{"formula": "Hf6NbCr2In3", "sg": "Cmmm", "xc": "vdW-DF-C09", "density of states within about 0.4 eV of the Fermi level [states/eV per atom]": 0.790}
{"formula": "InGaAl2Sb4", "sg": "Cm", "xc": "r2SCAN", "remark": "doubtful", "mean electronic relative permittivity": 12.43, "long-wavelength refractive index (mean over directions)": 3.525}
{"formula": "Ga3AlN4", "sg": "I-42m", "case": "-1.2% biaxial strain in the (001) plane", "xc": "r2SCAN", "lowest optical phonon at the zone centre (negative if imaginary) [cm⁻¹]": 205.8, "mean lattice thermal conductivity at 300 K [W/(m K)]": 127.9, "lattice thermal conductivity across the c axis at 300 K [W/(m K)]": 128.2, "lattice thermal conductivity along the c axis at 300 K [W/(m K)]": 127.4, "mean lattice thermal conductivity at 300 K with a single isotope of each element [W/(m K)]": 140.9}
{"formula": "MgBePb2As4", "sg": "I-4", "xc": "PBEsol", "volume [Å³/atom]": 26}
{"formula": "Al4SnO8", "sg": "C2/m", "xc": "SevenNet-l3i5 (machine-learned potential)", "volume [Å³/atom]": 11}
{"formula": "Hf2Ge", "sg": "I4/mcm", "case": "uniaxial strain ∥ [110]: -0.5%", "xc": "r2SCAN", "remark": "without LO-TO splitting", "highest zone-center phonon frequency [cm-1]": 251}
{"formula": "BaMg2O3", "sg": "Immm", "case": "at a pressure of 4 GPa", "xc": "QSGW", "theoretical smallest direct gap [eV]": 6.732}
{"formula": "RbIO3", "sg": "R3m", "case": "constrained to the CsIO3 lattice", "xc": "r2SCAN+D4", "static dielectric constant": 9}
{"formula": "In7N2P4As", "sg": "R3m", "case": "-1.5% uniaxial strain along [11-20]", "xc": "r2SCAN", "mean transverse strain [%]": 0.440}
{"formula": "TaBSe", "sg": "R-3m", "xc": "HSE06+D3(BJ)", "elastic constant C33 [GPa]": 141.7, "elastic constant C44 [GPa]": 48.05, "Poisson's ratio (Hill average)": 0.190}
{"formula": "LaSb2O4I", "sg": "P4/mmm", "xc": "HSE06", "theoretical smallest direct gap [eV]": 1.882, "hole mass (harmonic mean over directions) [m_e]": 0.549, "elastic constant C11 [GPa]": 165.6, "elastic constant C12 [GPa]": 72.82, "elastic constant C13 [GPa]": 31.63, "elastic constant C33 [GPa]": 82.56}
{"formula": "TiInSb", "sg": "P4/nmm", "xc": "r2SCAN+SOC", "formation energy [eV/atom]": -0.2}
{"formula": "Sc4HfTiIr6", "sg": "C2/m", "xc": "r2SCAN", "density of states within about 0.4 eV of the Fermi level [states/eV per atom]": 0.442}
{"formula": "ordered NaCl0.5Br0.5", "sg": "R-3m", "xc": "PBEsol+D3(BJ)", "volume [Å³/atom]": 23}
{"formula": "ScTaO4", "sg": "Cmmm", "xc": "HISS", "remark": "doubtful", "mean electron effective mass [m_e]": 0.89}
{"formula": "Zr3Nb3N4", "sg": "R32", "case": "constrained to the Zr3Mo3N4 lattice", "xc": "r2SCAN", "density of states within about 0.2 eV of the Fermi level [states/eV per atom]": 0.498}
{"formula": "famatinite-type Cu3AsSe4", "case": "+4.5% shear, axes [110] and [001]", "xc": "PET-MAD-S 1.6 (machine-learned potential)", "energy relative to the unstrained cell [meV/atom]": 5.019, "shear stress [GPa]": 1.589}
{"formula": "FeB", "sg": "P-6m2", "xc": "PET-OMAD-S (machine-learned potential)", "lowest optical phonon at the zone centre (negative if imaginary) [cm⁻¹]": 543.7}
{"formula": "TiSiO4", "sg": "I-4m2", "xc": "MACE-MPA-0 (machine-learned potential)", "volume [Å³/atom]": 10}
{"formula": "delafossite CuAlO2", "sg": "R-3m", "case": "(10-10)-plane biaxial strain: +1%", "xc": "r2SCAN", "energy relative to the unstrained cell [meV/atom]": 2.862, "mean in-plane stress, positive in tension [GPa]": 4.858}
{"formula": "Hf2TiSiC4", "sg": "P3m1", "xc": "PBEsol", "lowest optical phonon at the zone centre (negative if imaginary) [cm⁻¹]": 45.75}
{"formula": "BBr3", "sg": "P6_3/m", "case": "at a pressure of 2 GPa", "xc": "HSE06+D3", "remark": "without LO-TO splitting", "highest zone-center phonon frequency [cm-1]": 822}
{"formula": "Ta2TiC3", "sg": "P4/nmm", "xc": "HSE06", "volume [Å³/atom]": 11}
{"formula": "WC-type MoP", "case": "(11-20)-plane biaxial strain: +2%", "xc": "PBEsol", "lowest optical phonon at the zone centre (negative if imaginary) [cm⁻¹]": 387.4, "electron-phonon coupling constant λ": 0.288, "electrons' mean free path at 300 K [nm]": 10.06}
{"formula": "TiNb3C2N2", "sg": "P4/mmm", "xc": "r2SCAN+SOC", "formation energy [eV/atom]": -1.1}
{"formula": "Nb6CN2", "sg": "P312", "xc": "PBEsol", "formation energy [eV/atom]": -0.9}
{"formula": "AgAsSe", "sg": "Pnma", "xc": "r2SCAN", "density [g/cm³]": 5.663, "mean distance to the nearest neighbour [Å]": 2.438, "lattice constant a [Å]": 12.39, "lattice constant b [Å]": 4.006, "lattice constant c [Å]": 6.186, "mean distance from the As site to its 4 nearest neighbours [Å]": 2.519}
{"formula": "NbTe2Br2", "sg": "P-1", "case": "+4.5% equibiaxial strain in (001), other strain components zero", "xc": "r2SCAN+D3(BJ)", "mean distance to the nearest neighbour [Å]": 2.780, "shortest distance from Br to its first shell of neighbours [Å]": 2.867, "longest distance from Br to its first shell of neighbours [Å]": 2.897}
{"formula": "ZrNiCuSi2", "sg": "I-4m2", "case": "+2.4% uniaxial strain along [100]", "xc": "HSE06", "volume [Å³/atom]": 14}
{"formula": "PtNi3Ge2Si2", "sg": "Amm2", "xc": "HSE06", "theoretical band gap [eV]": 0.0}
{"formula": "chalcostibite CuSbS2", "sg": "Pnma", "case": "uniaxial strain ∥ [010]: -2.4%", "expt.": "CuSbS2 (orthorhombic chalcostibite, Pnma): a = 6.021, b = 3.802, c = 14.501 Å (powder XRD, on the paper's own axes); unstrained CuSbS2 (orthorhombic, Pnma): density 4.98 g/cm³", "xc": "HSE06", "lattice constant a [Å]": 6.086, "lattice constant b [Å]": 3.715, "lattice constant c [Å]": 14.74, "density [g/cm³]": 4.971, "mean distance to the nearest neighbour [Å]": 2.345, "shortest distance from Cu to its first shell of neighbours [Å]": 2.314}
{"formula": "BaSrB2S5", "sg": "P1", "xc": "TASK", "theoretical band gap [eV]": 3.5}